First-principles data

According to HSE06, KFe2Br8 (space group C2/m) has a calculated minimum vertical gap between the valence and conduction bands of 1.42 eV. According to HSE06, triclinic BeCr2PaO6 (space group P1) has a calculated minimum vertical gap between the valence and conduction bands of 2.88 eV and a calculated SOC-corrected band gap of 2.68 eV. According to HSE06, monoclinic Ba2Te3O10 (space group C2/m) has a calculated minimum vertical gap between the valence and conduction bands of 1.41 eV, a calculated SOC-corrected band gap of 1.38 eV and a calculated lowest direct energy gap with spin–orbit effects of 1.41 eV. At the GW (G0W0@r2SCAN) level, orthorhombic YOF (space group Pnma) shows a calculated minimum vertical gap between the valence and conduction bands of 7.47 eV, a renormalisation factor Z at the valence-band maximum of 0.79, a quasiparticle weight at the conduction band minimum of 0.87, a calculated SOC-corrected band gap of 7.47 eV and a calculated lowest direct energy gap with spin–orbit effects of 7.47 eV. As measured, YOF (R-3m) has a band gap of 7.2 eV (powder). According to HSE06, BaErReN4 (space group P21/m) (remark: 4f levels left out) has a calculated minimum vertical gap between the valence and conduction bands of 3.23 eV, a calculated SOC-corrected band gap of 3.14 eV and a calculated lowest direct energy gap with spin–orbit effects of 3.21 eV. According to HSE06, monoclinic MgAl2Cl8 (space group C2/c) has a calculated minimum vertical gap between the valence and conduction bands of 6.63 eV and a calculated SOC-corrected band gap of 6.61 eV. According to HSE06, monoclinic C11H17NO6 (space group P2_1) has a calculated minimum vertical gap between the valence and conduction bands of 6.50 eV and a calculated SOC-corrected band gap of 6.45 eV. At the HSE06 level, monoclinic Ag4SCl2 (space group P2_1/m) shows a calculated minimum vertical gap between the valence and conduction bands of 2.04 eV and a calculated SOC-corrected band gap of 1.62 eV. At the HSE06 level, monoclinic C12H11Br4NO2 (space group P2_1) shows a calculated minimum vertical gap between the valence and conduction bands of 5.11 eV and a calculated SOC-corrected band gap of 5.05 eV. At the HSE06 level, monoclinic Ba3Er2Cu2PtO10 (space group C2/m) (remark: 4f levels left out) shows a calculated minimum vertical gap between the valence and conduction bands of 3.51 eV and a calculated SOC-corrected band gap of 3.44 eV. At the r2SCAN+rVV10 level, Ca8Sb5Br (space group I-4) shows a calculated minimum vertical gap between the valence and conduction bands of 1.44 eV and a calculated SOC-corrected band gap of 1.29 eV. At the HSE06 level, T′-Sm2CuO4 (remark: 4f levels left out) shows a calculated minimum vertical gap between the valence and conduction bands of 2.96 eV. According to HSE06, triclinic AuIrF6 (space group P-1) has a calculated minimum vertical gap between the valence and conduction bands of 1.80 eV. At the HSE06 level, YbBi2S4 (space group Pnma) shows a calculated minimum vertical gap between the valence and conduction bands of 1.18 eV. At the HSE06 level, monoclinic BaAlB4O8(OH)·H2O (space group C2/c) shows a calculated minimum vertical gap between the valence and conduction bands of 7.37 eV and a calculated SOC-corrected band gap of 7.28 eV. According to GW (G0W0@r2SCAN), YMoN3 (space group C2/c) has a calculated minimum vertical gap between the valence and conduction bands of 3.28 eV, a renormalisation factor Z at the valence-band maximum of 0.75, a quasiparticle weight at the conduction band minimum of 0.77, a calculated SOC-corrected band gap of 3.08 eV and a calculated lowest direct energy gap with spin–orbit effects of 3.27 eV. At the HSE06 level, RbBeTiS3 (space group Cmcm) shows a calculated minimum vertical gap between the valence and conduction bands of 1.59 eV. At the HSE06 level, Ba2CrSe4 (space group Pnma) shows a calculated minimum vertical gap between the valence and conduction bands of 1.07 eV. At the HSE06 level, orthorhombic ordered CaTe0.75Se0.25 (space group Cmmm) shows a calculated minimum vertical gap between the valence and conduction bands of 2.28 eV, a calculated SOC-corrected band gap of 2.01 eV and a calculated lowest direct energy gap with spin–orbit effects of 2.01 eV. At the HSE06 level, NaLiInBr3 (space group P21/m) shows a calculated minimum vertical gap between the valence and conduction bands of 3.78 eV and a calculated SOC-corrected band gap of 3.71 eV. At the HSE06 level, monoclinic Sn4SI6 (space group C2/m) shows a calculated minimum vertical gap between the valence and conduction bands of 1.83 eV, a calculated SOC-corrected band gap of 1.62 eV and a calculated lowest direct energy gap with spin–orbit effects of 1.70 eV. At the r2SCAN level, RbCoRhS3 (space group P21/m) shows a calculated minimum vertical gap between the valence and conduction bands of 0.78 eV. According to HSE06, triclinic C16H30Cl4N4O2U (space group P-1) has a calculated minimum vertical gap between the valence and conduction bands of 3.94 eV, a calculated SOC-corrected band gap of 3.67 eV and a calculated lowest direct energy gap with spin–orbit effects of 3.67 eV. According to HSE06, cubic Ba2FeRuO6 (space group Fm-3m) has a calculated minimum vertical gap between the valence and conduction bands of 2.31 eV. According to HSE06, monoclinic Ce2Br5 (space group P2_1/m) has a calculated minimum vertical gap between the valence and conduction bands of 1.22 eV. According to HSE06, monoclinic RaTaF7 (space group P2_1/m) has a calculated minimum vertical gap between the valence and conduction bands of 8.07 eV, a calculated SOC-corrected band gap of 7.95 eV and a calculated lowest direct energy gap with spin–orbit effects of 8.03 eV. According to r2SCAN, trigonal K2CeAs2O6 (space group P-3m1) has a calculated minimum vertical gap between the valence and conduction bands of 1.73 eV. According to HSE06, cubic Na8SnP4 (space group Fd-3m) has a calculated minimum vertical gap between the valence and conduction bands of 1.36 eV, a calculated SOC-corrected band gap of 1.32 eV and a calculated lowest direct energy gap with spin–orbit effects of 1.34 eV. At the HSE06 level, monoclinic Na2CeUSe4 (space group P2/m) shows a calculated minimum vertical gap between the valence and conduction bands of 1.17 eV. At the HSE06 level, triclinic C34H26O4 (space group P-1) shows a calculated minimum vertical gap between the valence and conduction bands of 1.88 eV and a calculated SOC-corrected band gap of 1.85 eV. At the HSE06 level, trigonal Sr3MgTa2O9 (space group P-3m1) shows a calculated minimum vertical gap between the valence and conduction bands of 5.12 eV, a calculated SOC-corrected band gap of 4.80 eV and a calculated lowest direct energy gap with spin–orbit effects of 5.06 eV. According to HSE06, monoclinic KCu3Se2 (space group C2/m) has a calculated minimum vertical gap between the valence and conduction bands of 1.06 eV and a calculated SOC-corrected band gap of 1.03 eV.